First-principles data

NiPo2 (space group No. 164) by DFT-r2SCAN => net magnetization 0.00 μB per atom
LaIr3In2 (space group No. 191) by DFT-r2SCAN => net magnetization 0.00 μB per atom
CrSiTe3 (space group P-31m) by r2SCAN+rVV10 => net magnetization 0.00 μB per atom; vs expt.: CrSiTe3 (R-3): saturation moment per atom = 0.56 μB (single crystal, 2 K, vibrating sample magnetometry)
LiScPd3 (space group No. 65) by DFT-r2SCAN => net magnetization 0.00 μB per atom
Na3Al(PO4)2 (space group No. 15) by DFT-r2SCAN => net magnetization 0.00 μB per atom
Mn3GeC (space group No. 166) by DFT-PBE => net magnetization 0.00 μB per atom
Os2ZrAl (space group Fm-3m) by DFT-PBE => net magnetization 0.00 μB per atom
germanium monotelluride (GeTe) (space group No. 186) by DFT-r2SCAN => net magnetization 0.00 μB per atom
LiZrPt2 (space group No. 123) by DFT-r2SCAN => net magnetization 0.00 μB per atom
Sr2BeO3 (space group No. 64) by DFT-r2SCAN => net magnetization 0.00 μB per atom
IrPS (space group No. 29) by DFT-HSE06 => net magnetization 0.00 μB per atom
baddeleyite-type titania (space group No. 14) by r2SCAN+rVV10 => net magnetization 0.00 μB per atom
stephanite (Ag5SbS4) by DFT-r2SCAN => net magnetization 0.00 μB per atom
DyMg4CuAg4 (space group No. 99) by DFT-r2SCAN (remark: 4f moments left out) => net magnetization 0.00 μB per atom
pyrite-type CdS2 (space group Pa-3) by DFT-HSE06 => net magnetization 0.00 μB per atom
LiHoAl2 (space group No. 225) by DFT-r2SCAN (remark: 4f moments left out) => net magnetization 0.00 μB per atom
ZrPO3N (space group No. 9) by r2SCAN+D4 => net magnetization 0.00 μB per atom
Na2BeSe2 (space group No. 72) by r2SCAN+rVV10 => net magnetization 0.00 μB per atom
NbO2(ClO2) (space group No. 46) by r2SCAN+rVV10 => net magnetization 0.00 μB per atom
Sr3NbON3 (space group No. 160) by r2SCAN+rVV10 => net magnetization 0.00 μB per atom
SrCuH3 (space group Pm-3m) by DFT-r2SCAN => net magnetization 0.00 μB per atom
LiBaCl3 (space group No. 127) by DFT-HSE06 => net magnetization 0.00 μB per atom
Cs2W3O9(TeO3) (space group No. 173) by DFT-r2SCAN => net magnetization 0.00 μB per atom
RbKLuF5 (space group No. 12) by r2SCAN+rVV10 => net magnetization 0.00 μB per atom